DFT results

[DFT-LDA] rhombohedral Ge2Si3C3Sn2 in No. 160, (0001)-plane biaxial strain: +1% (remark: doubtful: the k-mesh, or the interpolation on it, may be too coarse): near-Fermi-level density of states (DOS, window half-width ≈ 0.2 eV) = 0.077 states/eV per atom
[PET-OMat-S (machine-learned potential)] orthorhombic MnFe2PtNi8 in No. 25: lowest zone-centre optic mode frequency (negative when imaginary) = 94.03 cm⁻¹
[LDA (VWN)] O3-potassium chromium disulfide: total magnetic moment per atom = 0.75 Bohr magnetons per atom
[PET-OMAD-S (machine-learned potential)] Ba2GaTaO6 in P4/mmm: lowest zone-centre optic mode frequency (negative when imaginary) = 89.64 cm⁻¹
[DFT (PBE)] tetragonal AgInSi in No. 107 (remark: doubtful: it includes the strain energy of another functional's geometry): heat of formation = 0.30 eV/atom
[rSCAN] NaCl-type potassium bromide, under 3 GPa: effective mass of electrons = 0.36 m0; vs measured: KBr (Fm-3m) at ambient pressure: electron mass 0.7 m_e (polaron mass, cyclotron resonance)
[DFT (PBEsol)] rhombohedral Ga4PAs3 in No. 160: m_h* (harmonic average over directions) = 0.106 m0
[PBE+D3(BJ)] SbVTe4 in Pmn21, -3% biaxial strain in the (001) plane: lattice constant a = 3.499 angstrom, lattice constant b = 6.250 angstrom, c = 14.18 angstrom, D_calc = 7.315 g/cm³, average nearest-neighbour interatomic distance = 2.770 angstrom, shortest center-to-vertex distance in the Te coordination polyhedron = 2.709 angstrom
[rev-vdW-DF2] monoclinic TiPtSe4 in No. 10, in the HfPtSe4 lattice: calculated band gap E_g = 0.00 eV
[DFT-LDA] BN in P-6m2, +3% biaxial strain in the (0001) plane: lowest zone-centre optic mode frequency (negative when imaginary) = 56.90 cm⁻¹
[PBE+D3(BJ)] As in Cmce: lattice constant a = 3.744 angstrom, lattice constant b = 10.82 angstrom, c = 4.292 angstrom, D_calc = 5.724 g/cm³, average nearest-neighbour interatomic distance = 2.484 angstrom; vs measured: a = 3.64, b = 11.09, c = 4.46 Å (orthorhombic black-phosphorus type, X-ray diffraction, on the paper's own axes), density 5.577 g/cm³ (arsenolamprite (orthorhombic, black phosphorus type), calculated from X-ray cell, natural mineral)
[PET-OMAD-S (machine-learned potential)] tetragonal Pb2CGe in No. 115: isotropic shear modulus μ (Hill approximation) = 17.51 GPa, Young's modulus (Voigt–Reuss–Hill average) = 47.63 GPa, elastic stiffness coefficient c11 = 80.14 GPa, elastic stiffness coefficient c12 = 43.79 GPa, elastic stiffness coefficient c13 = 48.33 GPa, elastic stiffness coefficient c33 = 70.57 GPa